Calculated properties

With PET-OMat-S (machine-learned potential), we obtain for MoCrC₂Te₂ (No. 10) a bulk modulus B of 126 GPa. With DFT (PBEsol), we obtain for La₃Sn (No. 221) a bulk modulus B of 49 GPa. With Stillinger-Weber (force field), we obtain for Cd₃ZnSe₄ (No. 7) a bulk modulus B of 57 GPa. With PET-OMAD-S (machine-learned potential), we obtain for Ga₄SbP₃ (No. 215) a bulk modulus B of 69 GPa. Calculations on Pb₂HfNbO₆ (No. 87) with SevenNet-l3i5 (machine-learned potential) yield a bulk modulus B of 155 GPa. Calculations on antifluorite disodium selenide with PET-OMat-S (machine-learned potential) yield a bulk modulus B of 25 GPa. Calculations on rutile SnO2 (P42/mnm) with PET-OMAD-S (machine-learned potential) yield a bulk modulus B of 182 GPa. In experiments on SnO2 (P42/mnm), the bulk modulus is 205 GPa. Calculations on hexagonal close-packed osmium with r2SCAN meta-GGA yield a bulk modulus B of 439 GPa. Experiment gives it a bulk modulus of 405.2 GPa (300 K). With PBE+D3(BJ), we obtain for HfSSe (No. 156) a bulk modulus B of 38 GPa. Calculations on TaPt₃ (No. 221) with r2SCAN meta-GGA yield a bulk modulus B of 282 GPa. Calculations on Fe₃GaN (No. 221) with MACE-MPA-0 (machine-learned potential) yield a bulk modulus B of 175 GPa. Calculations on Ga₂AlSb₃ (No. 156) with DFT-LDA yield a bulk modulus B of 58 GPa. Calculations on MgCd₄S₅ (No. 82) with PET-MAD-S 1.6 (machine-learned potential) yield a bulk modulus B of 60 GPa. Calculations on TiSiC₂ (No. 156) with DFT (PBEsol) yield a bulk modulus B of 190 GPa. Calculations on CuPt-ordered In₂PAs with PBE+D4 yield a bulk modulus B of 58 GPa. Calculations on VNbTe₅ (No. 38) with PET-OMat-S (machine-learned potential) yield a bulk modulus B of 38 GPa. Calculations on Cu₂GaAlO₄ (No. 164) with DFT (PBEsol) yield a bulk modulus B of 175 GPa. With MACE-MPA-0 (machine-learned potential), we obtain for VTaO4 (Cmmm) a bulk modulus B of 184 GPa. Calculations on cubic lead(II) zirconate with DFT (PBE) yield a bulk modulus B of 154 GPa. Experimentally, PbZrO3 (orthorhombic (I), Pbam) has a bulk modulus of 154 GPa (Birch-Murnaghan fit with K' fixed at 4, high-pressure X-ray diffraction). Calculations on SiGe (No. 44) with DFT (PBEsol) yield a bulk modulus B of 81 GPa. Calculations on GeSSe (No. 156) with PET-OMat-S+D3(BJ) (machine-learned potential) yield a bulk modulus B of 37 GPa. Calculations on rutile vanadium(IV) oxide with CHGNet 0.3.0 (machine-learned potential) (remark: doubtful: it relaxed to a cell whose proportions differ from the given one's by over 8%) yield a bulk modulus B of 209 GPa. In experiments on VO2 (monoclinic M1, P21/c), the bulk modulus is 194 GPa (single crystal, 300 K, single-crystal XRD equation of state). With PET-OMat-S (machine-learned potential), we obtain for ZrNb4CrN6 (P3m1) a bulk modulus B of 261 GPa. Calculations on Li₂TaNbO₆ (No. 83) with DFT (PBEsol) yield a bulk modulus B of 155 GPa.